compound, space group, case, functional, remark, result, experiment
cubic tricobalt tetraoxide, -, -, CHGNet 0.3.0 (machine-learned potential), -, atomic volume 9.7 A^3/atom, "volume 9.43 Å³/atom (296 K, diffraction)"
SnSi3Ge4, I-42m, -, r²SCAN, -, density 4.468 g cm⁻³; mean NN distance 2.434 Å; length of lattice vector a 5.685 Å; c 22.70 Å, -
LiNbO3-type manganese(II) titanate, -, "(0001) biaxial strain, ε∥ = -2.25%, ε⊥ = 0", GGA-PBEsol, -, mean NN distance 1.905 Å; d_min(Mn–first shell) 2.004 Å; distance from manganese to the furthest atom in its first coordination sphere 2.150 Å, -
In2Al3P2As3, R3m, -, GFN1-xTB (tight binding), -, atomic volume 23.4 A^3/atom, -
Fe8Co7Ni, P4/mmm, P = 9 GPa, LDA (VWN), -, density of states N(E) averaged over approximately EF ± 0.4 eV 0.962 states/eV per atom; electron spin polarization in an energy window around EF -56.38 %; maximum site-projected spin moment 2.686 μB, -
RuV2WO10, Pmn2_1, +1% equibiaxial strain in (001), r²SCAN, -, length of lattice vector a 5.523 Å; unit cell dimension b 11.76 Å; c 6.704 Å; density 4.169 g cm⁻³; mean NN distance 1.755 Å; d_min(Ru–first shell) 1.760 Å, -
Ba2SbNbO6, P4/mmm, -, GGA-PBEsol, doubtful, density of states N(E) averaged over approximately EF ± 0.2 eV 0.136 states/eV per atom, -
AgCuMn2Sb2, P-4m2, +1.5% equibiaxial strain in (001), GGA-PBEsol, -, strain component in the direction normal to (001) -1.369 %, -
Cu8O2SeS, F-43m, -1% biaxial strain in the (001) plane, GGA-PBEsol, -, me* 0.21 m_0, -
alpha-cobalt, P6_3/mmc, -, GGA-PBEsol, -, atomic volume 10.3 A^3/atom, volume 11.08 Å³/atom (diffraction)
GeSiO4, Pmma, -, r²SCAN, -, me* 0.53 m_0, -
La2FeCoO6, P-1, +3% [100] uniaxial strain, mBJ, -, maximum site-projected spin moment 4.029 μB, -
monoclinic MnSb2S4, C2/m, -0.75% biaxial strain in the (001) plane, r2SCAN+rVV10, -, maximum site-projected spin moment 4.382 μB; energy relative to the unstrained structure 0.678 meV per atom; half-trace of the in-plane stress tensor (compression negative) -0.624 GPa, -
ZnSiN2, P3m1, -, GLLB-SC, -, hole effective mass (harmonic mean over directions) 0.701 m_0, -
K2InGaSe4, I-42m, -, LDA, -, ΔHf -0.94 eV per atom, -
niobium mononitride (NbN), Fm-3m, -, PW91, without LO-TO splitting, highest-frequency Γ mode without LO–TO splitting 358 1/cm, -
Ga5AlP5As, Cm, P = 1.5 GPa, GGA-PBE, -, atomic volume 21.4 A^3/atom, -
t-zirconium oxide, -, +3% [001] uniaxial strain, GGA-PBEsol, -, mean transverse strain ε_trans -0.305 %, -
LiCaPbNbO6, F-43m, -, GGA-PBEsol, doubtful, hole effective mass (harmonic mean over directions) 1.456 m_0, -
Zn2PBr, P-6m2, -, rev-vdW-DF2, -, ΔHf 0.00 eV per atom, -
NbSiC2, P6_3mc, -, GGA-PBEsol, -, atomic volume 12.2 A^3/atom, -
TiO2-II, Pbcn, -1.5% biaxial strain in the (010) plane, GGA-PBE, -, atomic volume 10.3 A^3/atom, unstrained TiO2 (P42/mnm): volume 10.40 Å³/atom (diffraction)
In3AlAsSb3, R3m, -, GGA-PBEsol, -, length of lattice vector a 4.033 Å; c 42.75 Å; density 6.713 g cm⁻³; mean NN distance 2.878 Å, -
Ruddlesden–Popper Ba3Zr2O7, -, in the Sr3Zr2O7 lattice, r²SCAN, doubtful: the result may have an error that comes from the set-up or the analysis, average Ba-site bond length (first coordination sphere) 2.841 Å, -
In3Ga3As5Sb, Cm, "uniaxial strain ∥ [010]: +2.25%, transverse dimensions constant", PET-MAD-S 1.6 (machine-learned potential), -, energy relative to the unstrained structure 4.010 meV per atom; σ_uniaxial (tensile > 0) 2.139 GPa, -
Hg2ZnTe3, C2, "(100) biaxial strain, ε∥ = +2%, ε⊥ = 0", GGA-PBE, -, half-trace of the in-plane stress tensor (compression negative) 0.465 GPa, -
Sn5Ge4Si, Cm, +1% [010] uniaxial strain, r²SCAN, -, atomic volume 28.4 A^3/atom, -
CdZnSeTe, R3m, -2.4% biaxial strain in the (10-10) plane, Stillinger-Weber (force field), without LO-TO splitting, highest-frequency Γ mode without LO–TO splitting 305 1/cm, -
cubic sodium magnesium fluoride, -, -, SevenNet-l3i5 (machine-learned potential), -, ΔE (vs. Pnma phase) 42.74 meV per atom, -
TaPO, P2_1/c, -, GGA-PBE, -, ΔHf -1.38 eV per atom, -
Ba3Mo2O7, I4/mmm, -, LDA, -, density of states N(E) averaged over approximately EF ± 0.4 eV 0.370 states/eV per atom, -
niobium ditelluride (NbTe2), -, 2D form, revPBE, without LO-TO splitting, highest-frequency Γ mode without LO–TO splitting 261 1/cm, -